Calculated properties

Within PBE, ReBaO₃ [#194] is found to have an electronic density of states at the Fermi level N(EF) of 0.166 states/eV per atom. BN [#187] (ε_biax = +2% in the (0001) plane) was studied in GFN1-xTB (tight binding), where its volume per atom equals 10 A^3/atom. In the lab, unstrained BN (F-43m) shows a volume of 5.91 Å³/atom (diffraction). Within AM05, FeNaO₂ [#12] (ε_biax = +1.6% in the (100) plane) is found to have a maximum local spin moment of 3.810 μB. Experimentally, unstrained FeNaO2 (β, Pna21) has an ordered moment of 4.2 μB (for Fe, 290 K). Within MACE-MPA-0 (machine-learned potential), Ni₂PtPdO₄ [#12] (ε_biax = -1.2% in the (100) plane) is found to have a volume per atom of 11 A^3/atom. SnAgCoSb [#31] was studied in PBE, where its ΔHf equals 0.1 eV atom⁻¹. ferroelectric NbLiO₃ [#161] (uniaxially strained by +1% along [1-100], zero transverse strain) was studied in HSE06@PBE, where its theoretical band gap equals 5.4 eV. As measured, NbLiO3 (R3c) has an optical gap of 3.95 eV (taking the gap as indirect, at an unstated temperature, by optical absorption, on a near-stoichiometric single crystal). TaTiGe₂ [#166] was studied in MACE-MPA-0 (machine-learned potential) (remark: without LO-TO splitting), where its highest phonon wavenumber at q = 0 (without LO–TO splitting) equals 249 cm^-1. Within AM05, SiO2 [Cmcm] is found to have a volume per atom of 18 A^3/atom. As measured, SiO2 (P3121) has a volume of 12.62 Å³/atom (diffraction). Within PBEsol, CdZn3O4 [R3m] (on the lattice of MgZn3O4) (remark: doubtful: the gap is so narrow that the bands may be crossed or inverted) is found to have a theoretical band gap of 0.1 eV. Experiment gives CdZn3O4 (alloy, P63mc) a band gap of 2.46 eV (film, near-band-edge luminescence). MnNaO₂ [#2] (ε_biax = -2.4% in the (001) plane) was studied in LDA, where its magnetic moment equals 0.0 μ_B/atom. Within PBEsol, Al₃Cu₃Ag₂ [#12] is found to have a volume per atom of 14 A^3/atom. A nanosheet of GeGa₂Te₄ was studied in PBE, where its work function equals 4.9 eV. Within PBEsol, wurtzite LiCl is found to have a theoretical density of 1.749 g/cm^3, a nearest-neighbor distance averaged over all atoms of 2.355 angstrom, an a-axis lattice constant of 3.881 angstrom, a c lattice constant of 6.168 angstrom and a mean bond length between the Li site and its 4 nearest neighbours of 2.356 angstrom. In experiments on LiCl (Fm-3m), the density is 2.1 g/cm³ (298 K). In experiments on LiCl (P63mc), a = 3.852, c = 6.118 Å (film, 223 K, powder X-ray diffraction). Within LDA, Pb2SeTe [R-3m] is found to have a theoretical direct band gap of 0.440 eV. In experiments on PbSe0.5Te0.5 (alloy, Fm-3m), the band gap is 0.3 eV (300 K, optical gap). Fe₂CaS₄ [#141] (under 3 GPa) was studied in HSEsol, where its magnetic moment equals 0.0 μ_B/atom. Within PW91, Nb₂PbBa₃O₉ [#194] is found to have a theoretical band gap of 2.7 eV. Within PBEsol, a nanosheet of VHfSe₂Te₂ (cell parameters taken from HfTaSe₂Te₂) is found to have a density of states within about 0.2 eV of the Fermi energy of 0.515 states/eV per atom, a spin polarisation in the vicinity of the Fermi level of 67.34 % and a maximum local spin moment of 1.327 μB. Zn₂MgO₃ [#164] was studied in PBE+D3(BJ), where its volume per atom equals 10 A^3/atom. Co₈Nb₃Ti [#115] (ε_biax = -0.5% in the (001) plane) was studied in PBE, where its a-axis lattice constant equals 4.719 angstrom, its c lattice constant equals 6.742 angstrom, its theoretical density equals 8.826 g/cm^3, its nearest-neighbor distance averaged over all atoms equals 2.489 angstrom, its minimum first-shell distance around Ti equals 2.765 angstrom and its maximum distance from Ti to its first-shell neighbors equals 2.885 angstrom. Within HSE06@PBE, MgTa2O6 [P-421m] is found to have a theoretical direct band gap of 5.247 eV. In experiments on MgTa2O6 (P42/mnm), the optical gap is 4.28 eV (at an unstated temperature, from the absorption edge in transmission, on a single crystal). Within PBEsol, La2FeAlO6 [R-3] is found to have a volume per atom of 11 A^3/atom. NiCoGeSi [#4] (ε_biax = -3% in the (010) plane) was studied in PBEsol, where its density of states within about 0.2 eV of the Fermi energy equals 0.459 states/eV per atom, its strain energy equals 20.34 meV per atom and its average in-plane stress (σxx + σyy)/2 (tensile > 0) equals -9.265 GPa. Within PBEsol, Fe₃Mn [#10] (strained +3.38% in shear between [001] and [010]) is found to have a density of states within about 0.2 eV of the Fermi energy of 1.092 states/eV per atom, a mean Fermi velocity ⟨vF⟩ of 2.637 10⁵ m/s, a spin polarisation in the vicinity of the Fermi level of 42.06 %, a maximum local spin moment of 2.089 μB, a strain energy of 5.550 meV per atom and a shear component of the stress tensor of 4.817 GPa. rosiaite (PbSb₂O₆) was studied in PBEsol, where its static relative permittivity equals 16. Ga₂InN₃ [#8] (Cm ordering, 44% unlike pairs) was studied in GFN1-xTB (tight binding), where its ΔE relative to the Cm ordered structure (50% unlike pairs) equals 17.10 meV per atom. Nb₂Zr₂HfC₂N₃ [#44] (uniaxially strained by +2.4% along [100], zero transverse strain) was studied in PBEsol, where its density of states within about 0.2 eV of the Fermi energy equals 0.330 states/eV per atom, its strain energy equals 9.979 meV per atom and its stress along the uniaxial loading direction (positive for tension) equals 11.62 GPa. Within PBEsol, IrTi₇Si₈ [#6] is found to have a volume per atom of 14 A^3/atom. Within MACE-MPA-0 (machine-learned potential), Al₄W₉Ti₃ [#5] is found to have a lowest optical-branch frequency at the BZ center (negative for an imaginary mode) of 66.90 cm^-1. B2 AlCo [#221] (under 3 GPa) was studied in r2SCAN, where its volume per atom equals 11 A^3/atom. α-Bi₂SeO₅ [#39] (uniaxially strained by +1.5% along [001], zero transverse strain) was studied in SevenNet-l3i5+D3(BJ) (machine-learned potential), where its strain energy equals 1.256 meV per atom and its stress along the uniaxial loading direction (positive for tension) equals 1.663 GPa. Within HSE03, a sheet of InGaSSe (-1% uniaxial strain along a shortest lattice vector) is found to have a theoretical band gap of 2.0 eV. delta1-MoN was studied in rev-vdW-DF2, where its density of states within about 0.2 eV of the Fermi energy equals 0.553 states/eV per atom, its mean Fermi velocity ⟨vF⟩ equals 6.199 10⁵ m/s and its total energy with respect to the NiAs structure type equals 85.29 meV per atom.